{"formula": "orthorhombic ordered CsPbCl0.5Br2.5", "sg": "#42", "case": "(010) in-plane biaxial strain of -1.6%", "xc": "PBE0@PBE", "theoretical minimum direct band gap [eV]": 2.928}
{"formula": "tetragonal Na3VO4 (sodium orthovanadate)", "sg": "#121", "xc": "HSE06", "theoretical minimum direct band gap [eV]": 5.624}
{"formula": "orthorhombic Ba2 O9 Sr1 Ti3", "sg": "#65", "case": "P = 8 GPa", "xc": "GGA-PBE", "theoretical minimum direct band gap [eV]": 1.980}
{"formula": "rhombohedral ordered Mg0.5Zn0.5Se", "sg": "#160", "xc": "HSE06@PBE", "theoretical minimum direct band gap [eV]": 2.631}
{"formula": "rhombohedral ordered Ga0.5Al0.5Sb", "sg": "#160", "xc": "PBE0@PBE", "theoretical minimum direct band gap [eV]": 1.129}
{"formula": "AlN", "sg": "F-43m", "experiment": "AlN (F-43m): smallest direct gap = 5.93 eV (film, spectroscopic ellipsometry)", "xc": "r²SCAN", "theoretical minimum direct band gap [eV]": 4.896}
{"formula": "stannite-type Cu2HgGeS4", "case": "(001) in-plane biaxial strain of -2%", "experiment": "unstrained Cu2HgGeS4 (high-temperature orthorhombic, Pmn21): band gap = 1.6 eV", "xc": "r²SCAN", "theoretical minimum direct band gap [eV]": 0.441}
{"formula": "trigonal ordered InAs0.5P0.5", "sg": "#156", "case": "(0001) in-plane biaxial strain of -1%", "xc": "r²SCAN", "theoretical minimum direct band gap [eV]": 0.554}